Simulation summary

According to GGA-PBE, ScH2 (Fm-3m) (fixed TiH2 cell) has a N(E) within ~0.2 eV of EF of 0.194 states/eV per atom and an average Fermi velocity of 6.378 10⁵ m/s. At the PET-OMAD-S (machine-learned potential) level, hexagonal close-packed Ru (at 3 GPa) shows a bulk modulus K of 338 GPa. Measurements on Ru (hcp, P63/mmc) at ambient pressure find a bulk modulus of 320.8 GPa. At the PET-OMAD-S (machine-learned potential) level, W7Ta (Pm-3) (remark: without LO-TO splitting) shows an ω_max(Γ) of 226 1/cm. According to MACE-MPA-0 (machine-learned potential), RuSe2 (P4_2/mnm) has a ΔEf of -0.16 eV per atom. Experiment gives RuSe2 (pyrite type, Pa-3) a formation enthalpy of -161.5 kJ/mol (298 K). At the GGA-PBE level, CsCl-type CsBr (Pm-3m) shows a volume per atom of 42.1 A^3/atom. According to GGA-PBEsol, TaNbN (P4/nmm) has a bulk modulus K of 274 GPa. According to PET-OMat-S (machine-learned potential), GaAl3P2As2 (P-4m2) has an isotropic average of the lattice thermal conductivity tensor at 300 K of 41.01 W/m·K, a basal-plane (⊥ c) lattice thermal conductivity at T = 300 K of 44.70 W/m·K, a κL along the c axis at 300 K of 33.63 W/m·K and an orientation-averaged phonon thermal conductivity at 300 K for isotopically pure material of 41.64 W/m·K. According to GGA-PBE, zinc blende ZnO (-1.5% uniaxial strain parallel to [111]) has a calculated minimum direct energy gap of 0.702 eV. As measured, unstrained ZnO (zinc blende, F-43m) has a band gap of 3.27 eV. At the WC level, Ruddlesden-Popper Ba2SnO4 (I4/mmm) (at 4.5 GPa) shows an average electron effective mass of 0.39 m_0. At the PBE+D4 level, rock salt MgO (+4.5% [001]/[110] shear strain) shows an average electron effective mass of 0.35 m_0. At the PET-OMat-S+D3(BJ) (machine-learned potential) level, In2GaN3 (Immm) shows a polycrystalline shear modulus in the Voigt-Reuss-Hill approximation of 104.6 GPa, a Young's modulus (Voigt–Reuss–Hill average) of 262.8 GPa, a Poisson's ratio (Voigt–Reuss–Hill average) of 0.256, an isotropic aggregate VP of 6.294 km/s, an aggregate shear-wave velocity VS of 3.606 km/s and a Debye temperature derived from elastic moduli of 524.8 K. At the GGA-PBEsol level, alpha-Sn (Fd-3m) (+1.5% biaxial strain in the (001) plane) shows a ρ_calc of 5.558 g cm⁻³, a mean NN distance of 2.846 Å, a smallest first-neighbour distance of tin of 2.846 Å, a maximum first-shell bond length around tin of 2.846 Å and a lattice strain perpendicular to the (001) planes of -1.570 %. In experiments on unstrained Sn (grey tin, Fd-3m), the density is 5.75 g/cm³ (293 K). According to r2SCAN meta-GGA, Hf2AlNbN4 (I-4m2) has a ΔEf of -1.46 eV per atom. At the r2SCAN meta-GGA level, Ta2NbC3 (I4/mmm) shows a ΔEf of -0.73 eV per atom. At the WC level, KScO2 (R-3m) shows a ΔEf of -2.99 eV per atom. According to GGA-PBEsol, β-cristobalite SiO2 (I-42d) (+1.5% isotropic strain within the (001) plane) has a bulk modulus K of 22 GPa. When unstrained SiO2 (amorphous) is measured, the bulk modulus is 36.9 GPa. According to GW (G0W0 from PBE), hexagonal CdS has a calculated Eg of 2.04 eV. When CdS (P63mc) is measured, the band gap is 2.42 eV. At the GGA-PBEsol level, zinc blende GaAs shows a volume per atom of 22.7 A^3/atom. In experiments on it, the volume is 22.59 Å³/atom (diffraction). At the GGA-PBEsol level, Sc4Se3S (Pm-3m) shows a volume per atom of 19.0 A^3/atom. According to PET-OMAD-S+D3(BJ) (machine-learned potential), MgZnSe2 (P6_3mc) has a bulk modulus K of 57 GPa. According to DFT-LDA, NiSi3P4 (I-42m) (under biaxial strain of +2% in the (001) plane, other dimensions fixed) has an E(ε) − E(0) of 10.37 meV atom⁻¹ and a mean biaxial stress (tension positive) of 4.728 GPa. According to PET-OMat-S (machine-learned potential), Ti2AgAl (I4/mmm) has a ΔEf of -0.17 eV per atom. According to GGA-PBEsol, Sc3InN4 (Pm-3m) has a ρ_calc of 5.482 g cm⁻³, a mean NN distance of 2.262 Å, an a-axis length of 4.524 Å, a mean interatomic distance between scandium and its 6 nearest neighbouring atoms of 2.262 Å and a mean interatomic distance between indium and its 6 nearest neighbouring atoms of 2.262 Å. At the GGA-PBEsol level, zinc blende ZnS (at 12 GPa) shows an elastic constant C44 of 45.62 GPa, a Poisson's ratio (Voigt–Reuss–Hill average) of 0.390, an isotropic aggregate VP of 6.008 km/s, an aggregate shear-wave velocity VS of 2.549 km/s and a Debye temperature derived from elastic moduli of 333.2 K. Experiment gives ZnS (cubic, F-43m) at ambient pressure a Poisson's ratio of 0.31 (polycrystal, 293 K) and a Debye temperature of 315 K (300 K). Experiment gives ZnS (sphalerite, F-43m) at ambient pressure a longitudinal speed of sound of 5.38 km/s (isotropic polycrystalline average) and a transverse speed of sound of 2.56 km/s. Experiment gives ZnS (zinc blende, F-43m) at ambient pressure a C44 of 46.3 GPa. According to SevenNet-0 (machine-learned potential), NbCo2Al (P4/mmm) has a ΔEf of -0.38 eV per atom. At the GGA-PBEsol level, B1 LaAs shows an a-axis length of 6.110 Å, a ρ_calc of 6.227 g cm⁻³, a mean NN distance of 3.055 Å and a mean interatomic distance between lanthanum and its 6 nearest neighbouring atoms of 3.055 Å. In the lab, it shows a = 6.13 Å (NaCl type (B1)). According to optB88-vdW, half-Heusler LiZnAs (F-43m) has a volume per atom of 17.9 A^3/atom. According to GGA-PBEsol, Ge-I (at 4.5 GPa) has an a-axis length of 5.564 Å, a ρ_calc of 5.602 g cm⁻³, a mean NN distance of 2.409 Å, a smallest first-neighbour distance of germanium of 2.409 Å, a maximum first-shell bond length around germanium of 2.409 Å and a volume change of -5.642 %. Experimentally, Ge (Fd-3m) at ambient pressure has a = 5.65 Å (single crystal, 300 K). Experimentally, Ge (cubic, Fd-3m) at ambient pressure has a density of 5.323 g/cm³ (298 K). According to GGA-PBEsol, Sb2AlNAs2 (I-4m2) has a N(E) within ~0.2 eV of EF of 0.378 states/eV per atom. At the r2SCAN meta-GGA level, CaRu2P2 (I4/mmm) shows a volume per atom of 16.1 A^3/atom. At the GGA-PBEsol level, ScInAlN3 (P3m1) shows a bulk modulus K of 213 GPa. According to GGA-PBEsol, ScAl2N3 (P-3m1) has an elastic constant C33 of 560.3 GPa, an elastic constant C44 of 159.1 GPa, a Poisson's ratio (Voigt–Reuss–Hill average) of 0.205, an isotropic aggregate VP of 10.63 km/s, an aggregate shear-wave velocity VS of 6.478 km/s and a Debye temperature derived from elastic moduli of 1014 K.